First-principles data

## LiBiTi2O6 (P4/mmm)
SevenNet-0 (machine-learned potential) results
ΔE_f: -2.39 eV/atom

## MoSTe, two-dimensional (2D) nanosheet
revPBE+SOC results
remark: doubtful
ionization potential: 5.76 eV

## CsCdI₂Br (#47)
PET-MAD-S 1.6 (machine-learned potential) results
lowest q = 0 optical phonon frequency ν_opt (minus sign if imaginary): 16.77 cm^-1

## Ba₂SI₂ (#72)
HSE06@PBE results
calculated min. direct gap: 3.702 eV

## TaNbS₂Se₂, two-dimensional (2D) nanosheet
PBEsol results
ΔE_f: -0.98 eV/atom

## HfGe₃O₈ (#111)
optB88-vdW results
calculated min. direct gap: 1.872 eV

## TiCoCu₂ (#99), under biaxial strain of +1.5% in the (001) plane
PBEsol results
calculated band-gap energy: 0.00 eV

## orthorhombic SrSnO₃ (#62)
PBE results
hole effective mass (harmonic mean over directions): 2.018 mₑ

## YH, two-dimensional (2D) nanosheet
LDA results
WF: 4.24 eV

## Sn₃SSe₅ (#156)
r2SCAN+rVV10 results
calculated min. direct gap: 1.075 eV
measured: Sn3SSe5 (alloy, P-3m1): optical gap = 1.41 eV (300 K, piezoreflectance)

## TiSi₂O₆ (#21)
optB88-vdW results
ΔE_f: -2.94 eV/atom

## ordered Cd₀.₅Hg₀.₅S (#31)
TASK results
calculated band-gap energy: 1.48 eV